{"compound": "L12 NbIr3", "system": "+3% uniaxial strain along [111], other dimensions held", "method": "r²SCAN", "density of states N(E) averaged over approximately E_F ± 0.2 eV [states/eV per atom]": 0.365, "average Fermi velocity [10⁵ m/s]": 6.312, "E_strained − E_unstrained [meV atom⁻¹]": 26.55, "axial stress under uniaxial loading (tensile positive) [GPa]": 18.33}
{"compound": "Sc2Nb2O7", "space_group": "C2/m", "method": "r²SCAN", "mean nearest-neighbour (NN) distance of niobium for a coordination number of 4 [Å]": 1.946}
{"compound": "AgAlS2", "space_group": "No. 156", "system": "+0.5% biaxial strain in the (10-10) plane", "expt.": "unstrained AgAlS2 (P3m1): volume 18.14 Å³/atom (diffraction)", "method": "HSE06", "V/N [Å³/atom]": 19}
{"compound": "Nb2Ru3Al", "space_group": "Cmmm", "method": "HSE06", "density of states N(E) averaged over approximately E_F ± 0.2 eV [states/eV per atom]": 0.328}
{"compound": "Zr4TiNbN6", "space_group": "P3m1", "method": "PBEsol", "density of states N(E) averaged over approximately E_F ± 0.4 eV [states/eV per atom]": 0.354, "Voigt–Reuss–Hill shear modulus [GPa]": 160.9, "aggregate Young's modulus Y (VRH) [GPa]": 405.4, "stiffness matrix element C11 [GPa]": 477.5, "stiffness matrix element C12 [GPa]": 162.0, "stiffness matrix element C13 [GPa]": 202.0}
{"compound": "Cu3BS4", "space_group": "No. 121", "method": "PBEsol+DMFT", "calculated bandgap [eV]": 0.0}
{"compound": "BeZn4STe4", "space_group": "No. 82", "method": "MACE-MPA-0 (machine-learned potential)", "stiffness matrix element C44 [GPa]": 34.23, "Hill-averaged Poisson ratio": 0.292, "polycrystalline longitudinal sound velocity [km/s]": 4.050, "shear sound speed (polycrystalline) [km/s]": 2.194, "Debye characteristic temperature from elastic data [K]": 245.2}
{"compound": "Li2CaSiSe4", "space_group": "No. 82", "method": "PBEsol", "static dielectric constant": 8}
{"compound": "hcp Au", "expt.": "Au (Fm-3m): band gap 0 eV (a metal, no gap)", "method": "r²SCAN+D3(BJ)", "calculated bandgap [eV]": 0.0}
{"compound": "Li2ZnGeSe4", "space_group": "I-42m", "expt.": "Li2ZnGeSe4 (monoclinic, Pc): band gap 1.86 eV", "method": "HSE06", "calculated bandgap [eV]": 2.3}
{"compound": "epsilon1-Cu3Ge", "system": "+1.5% biaxial strain in the (001) plane", "method": "PET-OMat-S (machine-learned potential)", "lowest Γ-point phonon frequency excluding acoustic modes (imaginary reported as negative) [cm^-1]": 95.61}
{"compound": "Ba2IrZnO6", "space_group": "No. 225", "system": "at 12 GPa", "method": "HSE06", "remark": "not the ground state", "lowest Γ-point phonon frequency excluding acoustic modes (imaginary reported as negative) [cm^-1]": 133.5}
{"compound": "RuNiCuAl3", "space_group": "P4mm", "method": "HSE06", "calculated bandgap [eV]": 0.0}
{"compound": "Ti2TaGe", "space_group": "No. 225", "method": "r²SCAN", "mass density [g cm⁻³]": 9.050, "average nearest-neighbor distance [Å]": 2.751, "a-axis lattice constant [Å]": 6.353, "average Ge-site bond length (8 nearest neighbors) [Å]": 2.751}
{"compound": "SrCd3O4", "space_group": "No. 221", "system": "on the lattice of Cd3HgO4", "method": "HSE06", "calculated E_g^dir [eV]": 1.869}
{"compound": "Ta2Ir", "space_group": "I4/mcm", "method": "r²SCAN", "V/N [Å³/atom]": 17}
{"compound": "LaPd5Sn2", "space_group": "No. 139", "method": "LDA (VWN)", "remark": "doubtful: it includes the strain energy of another functional's geometry", "Pd3Sn–La3Sn mixing energy (Pm-3m endmembers as reference) [meV atom⁻¹]": -14.93}
{"compound": "BaAu2Ga2", "space_group": "No. 139", "system": "+2.25% uniaxial strain along [001]", "method": "r²SCAN", "density of states N(E) averaged over approximately E_F ± 0.2 eV [states/eV per atom]": 0.529, "E_strained − E_unstrained [meV atom⁻¹]": 1.467, "axial stress under uniaxial loading (tensile positive) [GPa]": 0.836}
{"compound": "NaSr2InI6", "space_group": "R3", "method": "GAM", "direction-averaged optical dielectric constant": 3.707, "mean long-wavelength refractive index": 1.925, "signed birefringence (n_ε − n_ω)": -0.018}
{"compound": "W2MoRu", "space_group": "No. 225", "method": "PBEsol", "stiffness matrix element C44 [GPa]": 125.4, "Hill-averaged Poisson ratio": 0.353, "polycrystalline longitudinal sound velocity [km/s]": 5.351, "shear sound speed (polycrystalline) [km/s]": 2.547, "Debye characteristic temperature from elastic data [K]": 345.4}
{"compound": "Pb4C3Ge", "space_group": "No. 121", "method": "r²SCAN", "V/N [Å³/atom]": 22}
{"compound": "HfCuGa", "space_group": "P-6m2", "method": "LDA", "density of states N(E) averaged over approximately E_F ± 0.4 eV [states/eV per atom]": 0.412}
{"compound": "VBiO5", "space_group": "C2/c", "system": "on the lattice of VSbO5", "method": "HSE06", "lowest Γ-point phonon frequency excluding acoustic modes (imaginary reported as negative) [cm^-1]": -26.03}
{"compound": "MgNb2Ni3", "space_group": "No. 123", "system": "-1.6% biaxial strain in the (001) plane", "method": "PBEsol", "lowest Γ-point phonon frequency excluding acoustic modes (imaginary reported as negative) [cm^-1]": 97.35}
{"compound": "C3S2", "space_group": "No. 64", "system": "at 0.5 GPa", "method": "PET-OMAD-S+D3(BJ) (machine-learned potential)", "remark": "doubtful: it relaxed to a cell whose proportions differ from the given one's by over 8%", "V/N [Å³/atom]": 17}
{"compound": "Ti4O5", "space_group": "No. 87", "expt.": "a = 6.632, c = 4.156 Å (tetragonal, phase stable below 720 C, X-ray diffraction)", "method": "r²SCAN", "a-axis lattice constant [Å]": 6.595, "c-axis length [Å]": 4.144, "mass density [g cm⁻³]": 5.002, "average nearest-neighbor distance [Å]": 2.034}
{"compound": "Cd3Mg2Se2Te3", "space_group": "No. 160", "method": "r²SCAN", "remark": "without LO-TO splitting", "highest-frequency Γ mode without LO–TO splitting [cm^-1]": 305}
{"compound": "YAsO3", "space_group": "No. 160", "system": "on the lattice of InAsO3", "method": "SCAN", "calculated E_g^dir [eV]": 4.808}
{"compound": "LiTiZnGa", "space_group": "No. 47", "method": "r²SCAN", "mass density [g cm⁻³]": 5.241, "average nearest-neighbor distance [Å]": 2.674, "a-axis lattice constant [Å]": 3.078, "b [Å]": 4.375, "c-axis length [Å]": 4.469, "average Li-site bond length (12 nearest neighbors) [Å]": 2.830}
{"compound": "Ba2SF2", "space_group": "No. 164", "method": "PET-MAD-S 1.6+D3(BJ) (machine-learned potential)", "remark": "without LO-TO splitting", "highest-frequency Γ mode without LO–TO splitting [cm^-1]": 277}
{"compound": "Sc3Ni2Zn", "space_group": "No. 123", "method": "PBEsol", "remark": "without LO-TO splitting", "highest-frequency Γ mode without LO–TO splitting [cm^-1]": 271}
{"compound": "RhAl3", "space_group": "No. 63", "method": "PBEsol", "shear sound speed (polycrystalline) [km/s]": 3.790, "Debye characteristic temperature from elastic data [K]": 510.5}